Experiment gives KI (Fm-3m) a band gap of 6.2 eV (rocksalt). G0W0 from r2SCAN gives KI [Fm-3m] (on the r2SCAN+rVV10 structure) a calculated minimum direct band gap of 6.58 eV.
In experiments on TlInSe2 (I4/mcm), the band gap is 1.2 eV (indirect). BLYP gives tetragonal TlInSe2 [I4/mcm] a calculated E_g of 0.97 eV.
PBE gives Rb3Nb2AsSe11 [Cc] a formation energy of -0.75 eV/atom.
revPBE+D3 predicts that C14 LaOs2 has a total magnetic moment per atom of 0.00 μB per atom.
Measurements on Na2CdGe2S6 (Cc) find a volume of 23.99 Å³/atom (296 K, diffraction). r2SCAN+D4 predicts that Na2CdGe2S6 [Cc] has a volume per atom of 23.9 Å^3/atom.
LC-ωPBE gives Bi2I4O13 [P2_12_12_1] (on the r2SCAN structure) a calculated minimum direct band gap of 9.57 eV.
In experiments on LaCu2 (P6/mmm), the volume is 20.81 Å³/atom (diffraction). LAK predicts that LaCu2 [P6/mmm] has a volume per atom of 22.1 Å^3/atom.
r2SCAN+rVV10 gives Mn7SiO12 [I41/acd] a K_0 of 194 GPa.
As measured, CaMoO4 (I41/a) has a volume of 12.99 Å³/atom (298 K, diffraction). vdW-DF2 predicts that scheelite-type CaMoO4 has a volume per atom of 13.9 Å^3/atom.
When BeAlSiO4(OH) (P21/c) is measured, the bulk modulus is 159 GPa (euclase, single crystal, isothermal, pressure derivative assumed 4, static compression). B3LYP predicts that BeAlSiO4(OH) [P2_1/c] has a K_0 of 154 GPa.
In the lab, LaInO3 (Pnma) shows a = 5.932, b = 8.214, c = 5.718 Å (powder XRD, on the paper's own axes). revPBE gives orthorhombic LaInO3 [Pnma] a unit-cell parameter a of 6.038 angstrom, a unit cell dimension b of 8.420 angstrom and a lattice parameter c of 5.803 angstrom.
Experiment gives ScAu (Pm-3m) a formation enthalpy of -152 kJ/mol, or -0.789 eV/atom. PBE predicts that B2 ScAu has a formation energy of -0.82 eV/atom.
As measured, CsGdZnTe3 (Cmcm) has a = 4.416, b = 16.715, c = 11.699 Å (153 K, X-ray diffraction, on the paper's own axes). r2SCAN gives CsGdZnTe3 [Cmcm] a unit-cell parameter a of 4.452 angstrom, a unit cell dimension b of 17.113 angstrom and a lattice parameter c of 11.828 angstrom.
Experimentally, KNb3O8 (Cmcm) has a volume of 14.91 Å³/atom (diffraction). HSE06+D3 predicts that KNb3O8 [Cmcm] has a volume per atom of 14.7 Å^3/atom.
Experiment gives PbB4O7 (Pmn21) a = 10.86, b = 4.463, c = 4.251 Å (293 K, diffraction, on the paper's own axes). HSE06+D3 predicts that PbB4O7 [Pmn2_1] has a unit-cell parameter a of 10.782 angstrom, a unit cell dimension b of 4.428 angstrom and a lattice parameter c of 4.219 angstrom.
Measurements on Ca5(PO4)3F (P63/m) find a formation enthalpy of -13744 kJ/mol for Ca10(PO4)6F2, or -3.3916 eV/atom (apatite, 298.15 K). BEEF-vdW predicts that Ca5(PO4)3F [P63/m] has a formation energy of -3.05 eV/atom.
revPBE gives orthoferrite YFeO3 (remark: the highest polar mode's) a TO(Γ) frequency of 502 1/cm.
Experimentally, GaS (P63/mmc) has a formation enthalpy of -209.3 kJ/mol (298 K). RPA predicts that hexagonal GaS (on the r2SCAN+rVV10 structure) has a formation energy of -0.81 eV/atom.
Measurements on Eu3In2P4 (Pnnm) find a volume of 25.59 Å³/atom (90 K, diffraction). PBE gives Eu3In2P4 [Pnnm] a volume per atom of 25.1 Å^3/atom.
As measured, Dy3Ga5O12 (Ia-3d) has a static permittivity of 12.15 (ceramic, at 14.6 GHz). PBE+D3 predicts that Dy3Ga5O12 [Ia-3d] has an ε(0) of 13.6.
RPBE predicts that rhombohedral NdAlO3 has an optical permittivity ε_opt of 4.54.
As measured, Ca2CuO3 (Immm) has a = 3.259, b = 3.779, c = 12.239 Å (diffraction, on the paper's own axes). optB88-vdW gives Ca2CuO3 [Immm] a unit-cell parameter a of 3.247 angstrom, a unit cell dimension b of 3.808 angstrom and a lattice parameter c of 12.156 angstrom.
Measurements on Ag8SnSe6 (Pmn21) find a band gap of 0.83 eV (optical absorption edge). HSE06+D3 predicts that orthorhombic Ag8SnSe6 (remark: it relaxed far from the starting structure) has a calculated E_g of 0.83 eV.
In experiments on K3SmAs2S8 (C2/c), the band gap is 2.2 eV (UV/vis/NIR spectroscopy). an optimally tuned hybrid predicts that K3SmAs2S8 [C2/c] (on the r2SCAN+rVV10 structure) (remark: 4f levels left out) has a calculated E_g of 3.78 eV.